| Crystal | Symmetry | Case | experimental value | Method | Result |
|---|---|---|---|---|---|
| V2Sn | I4/mmm | at 6 GPa | - | r²SCAN | length of lattice vector a 3.217 Å; c-axis lattice parameter 8.770 Å; ρ 8.070 g/cm³; average nearest-neighbor distance 2.616 Å; minimum first-shell distance around V 2.544 Å; distance from V to its farthest first-shell neighbor 2.795 Å |
| ScCo | Pm3̄m | - | a = 3.16 Å (CsCl type) | r²SCAN | length of lattice vector a 3.140 Å; ρ 5.571 g/cm³; average nearest-neighbor distance 2.720 Å |
| AgZn₂InO₄ | I4̄2m | -3% uniaxial strain parallel to [110] | - | r²SCAN | length of lattice vector a 4.681 Å; c-axis lattice parameter 9.961 Å; ρ 6.355 g/cm³; average nearest-neighbor distance 2.025 Å; minimum first-shell distance around In 2.066 Å; distance from In to its farthest first-shell neighbor 2.070 Å |
| AlPS₄ | I4̄ | (001) biaxial strain, ε = -1% | - | r²SCAN | length of lattice vector a 5.534 Å; c-axis lattice parameter 8.804 Å; ρ 2.293 g/cm³; average nearest-neighbor distance 2.085 Å; minimum first-shell distance around P 2.048 Å; distance from P to its farthest first-shell neighbor 2.048 Å |
| stannite Cu₂CdGeSe₄ | - | (001) biaxial strain, ε = -1.2% | unstrained Cu2CdGeSe4 (stannite, I-42m): a = 5.749, c = 11.056 Å (300 K), density 5.707 g/cm³ (300 K, X-ray) | r²SCAN | length of lattice vector a 5.704 Å; c-axis lattice parameter 11.26 Å; ρ 5.693 g/cm³; average nearest-neighbor distance 2.434 Å; minimum first-shell distance around Se 2.403 Å; distance from Se to its farthest first-shell neighbor 2.648 Å |
| ilmenite-type MgGeO3 | R-3 | -3% uniaxial strain along [0001] | unstrained MgGeO3 (ilmenite, R-3): a = 4.932, c = 13.723 Å (40 K, X-ray powder diffraction), density 4.97 g/cm³ | r²SCAN | length of lattice vector a 4.969 Å; c-axis lattice parameter 13.34 Å; ρ 5.064 g/cm³; average nearest-neighbor distance 1.888 Å; minimum first-shell distance around O 1.859 Å; distance from O to its farthest first-shell neighbor 2.147 Å |
| NbSn₂ | I4/mmm | - | NbSn2 (Fddd): density 8.08 g/cm³ | r²SCAN | length of lattice vector a 3.657 Å; c-axis lattice parameter 9.308 Å; ρ 8.815 g/cm³; average nearest-neighbor distance 2.984 Å |
| Ag₃SeO₄F | P4̄3m | - | - | r²SCAN | length of lattice vector a 5.101 Å; ρ 6.075 g/cm³; average nearest-neighbor distance 2.020 Å |
| PtPd₂In | P4/mmm | - | - | r²SCAN | length of lattice vector a 4.034 Å; c-axis lattice parameter 3.943 Å; ρ 13.53 g/cm³; average nearest-neighbor distance 2.820 Å |
| MgLaCu | P4/nmm | - | - | r²SCAN | length of lattice vector a 4.186 Å; c-axis lattice parameter 8.150 Å; ρ 5.272 g/cm³; average nearest-neighbor distance 2.907 Å |
| TiCoAl | I4mm | - | - | r²SCAN | length of lattice vector a 2.820 Å; c-axis lattice parameter 10.11 Å; ρ 5.525 g/cm³; average nearest-neighbor distance 2.490 Å; minimum first-shell distance around Ti 2.530 Å; distance from Ti to its farthest first-shell neighbor 3.014 Å |
| Rb₂Sb₂STe₂Se | P1 | - | - | r²SCAN | length of lattice vector a 6.780 Å; b-axis length 7.012 Å; c-axis lattice parameter 7.390 Å; ρ 4.084 g/cm³; average nearest-neighbor distance 2.817 Å |